Formula	Space group	Method	Result	experimental value
C6H16Cl6N4O4Re	#2	r2SCAN+rVV10	band gap pressure coefficient -36.9 meV/GPa; theoretical hydrostatic deformation potential of the gap (dE_g/dlnV) 0.63 eV; theoretical slope of the minimum direct gap vs. ln(V/V0) -1.56 eV; logarithmic volume derivative of the magnetic moment 0.02; incompressibility K 17.2 GPa	-
GaRhMg2Sr	#123	r²SCAN	worst-axis ρ0λ 27.2 ×10⁻¹⁶ Ω m²; transport spin polarization Pt 12 %	-
VFeKS3	#11	r²SCAN	ΔEf -1.12 eV per atom	-
Sc3YLi2S6	#12	HSE06	theoretical E_gap 0.00 eV	-
Al3Pt4La	#166	r²SCAN	bulk modulus B0 142 GPa	-
phase Pi (Al3Si2O10H3)	-	HSE06	theoretical minimum vertical gap between the valence and conduction bands 7.81 eV; bandgap calculated with spin–orbit coupling (SOC) 7.67 eV	-
Ag3CuCa4	#25	r²SCAN	bandwidth of hyperbolic dispersion 0.00 eV; mean imaginary dielectric constant ε₂ due to interband transitions at wavelengths of 800 to 2500 nm 27	-
AuFeO3	#12	HSE06	theoretical minimum vertical gap between the valence and conduction bands 1.98 eV; bandgap calculated with spin–orbit coupling (SOC) 1.99 eV	-
HfGe	Cmcm	r²SCAN	theoretical E_gap 0.00 eV	HfGe (Pnma): band gap 0 eV (metallic, no gap)
VAl2ZnO6	#15	r2SCAN+U	net magnetization 0.10 Bohr magnetons per atom	-
Ga2Zn2La2Sr	#166	r²SCAN	absorption cross section per particle volume (C_abs/V) for a small sphere immersed in water, 400 to 700 nm 13 μm²/μm³; absorption cross section per particle volume (C_abs/V) for a small sphere immersed in water, 700 to 1350 nm 3.5 μm²/μm³	-
Ga2Zn4Ca3	#12	r²SCAN	ħω_p 4.37 eV; Fermi velocity vF (rms) 6.22 ×10⁵ m/s; bulk resistivity × electron mean free path 17.6 ×10⁻¹⁶ Ω m²; lowest Drude plasma frequency 3.55 eV; Drude plasma energy (maximum over directions) 5.02 eV; resistivity × MFP along the best axis 14.5 ×10⁻¹⁶ Ω m²	-
CaCu3Zn2	Cmcm	r²SCAN	bandwidth of hyperbolic dispersion 0.00 eV; mean imaginary dielectric constant ε₂ due to interband transitions at wavelengths of 800 to 2500 nm 46	-
Pd2AgTe2	#12	r²SCAN	5p-projected electron count per Te site in the occupied bands 4.2; normalized first moment of the occupied Te 5p projected density of states about EF -3.69 eV	-
C6H15NO4	#147	r2SCAN+rVV10	mh (∥ ab) 9.7 m_0; hole effective mass along the c axis 7.3 m_0	-
Bi2TlCl7	#2	r2SCAN+rVV10 shifted to the HSE06 gap	direct optical absorption onset E_onset at 1 μm⁻¹ 4.36 eV; theoretical absorption threshold measured from the band-gap energy 0.25 eV; direct optical absorption onset E_onset at 10 μm⁻¹ 4.57 eV; α at 589 nm (direct transitions only) 0.00 per μm; ideal solar cell efficiency for a 0.5 μm thick absorber with direct absorption only 0.0 %	-